Simulation summary

Task: estimate the PET-MAD-S 1.6 (machine-learned potential) result for AuAlS3 (Cc, no. 9) (remark: without LO-TO splitting).
Answer: highest optical phonon frequency at Γ 442 cm-1

Q: What does DFT-PBEsol give for ordered Ta0.25Nb0.75P (C2, no. 5) (remark: without LO-TO splitting)?
A: The highest optical phonon frequency at Γ is 411 cm-1.

Q: What does PBE+D3(BJ) give for fluorite CaF2 (uniaxial strain ∥ [110]: -0.75%) (remark: without LO-TO splitting)?
A: The highest optical phonon frequency at Γ is 322 cm-1.
Experimentally, unstrained CaF2 (fluorite, Fm-3m) has a highest zone-centre phonon of 320 cm⁻¹ (Raman spectroscopy).

Q: What does DFT-PBE give for YSc2N3 (P-3m1, no. 164) (biaxial ε∥ = -1.6%, (0001) plane) (remark: without LO-TO splitting)?
A: The highest optical phonon frequency at Γ is 623 cm-1.

Task: estimate the DFT-PBEsol result for Cd2AsBr (P3m1) (remark: without LO-TO splitting).
Answer: highest optical phonon frequency at Γ 208 cm-1

Q: What does DFT-PBEsol give for NiAg (R-3m, no. 166) (uniaxial strain ∥ [0001]: +0.5%) (remark: without LO-TO splitting)?
A: The highest optical phonon frequency at Γ is 245 cm-1.

Q: What does Tersoff (force field) give for GeSi5 (P3m1, no. 156) (at a pressure of 2 GPa) (remark: without LO-TO splitting)?
A: The highest optical phonon frequency at Γ is 541 cm-1.

Task: estimate the DFT-PBEsol result for calcite LuBO3 (remark: without LO-TO splitting).
Answer: highest optical phonon frequency at Γ 1230 cm-1

Task: estimate the PET-OMAD-S (machine-learned potential) result for ordered In0.5Sc0.5N (I-42d, no. 122) (remark: without LO-TO splitting).
Answer: highest optical phonon frequency at Γ 599 cm-1

Q: What does PET-MAD-S 1.6+D3(BJ) (machine-learned potential) give for InB5N5P (Cm) (remark: without LO-TO splitting)?
A: The highest optical phonon frequency at Γ is 1395 cm-1.

Q: What does GFN1-xTB (tight binding) give for Si2GeSn (P3m1) (+3% biaxial strain in the (0001) plane) (remark: without LO-TO splitting)?
A: The highest optical phonon frequency at Γ is 362 cm-1.

Task: estimate the PET-OMat-S (machine-learned potential) result for Ti3CN2 (Immm) (remark: without LO-TO splitting).
Answer: highest optical phonon frequency at Γ 651 cm-1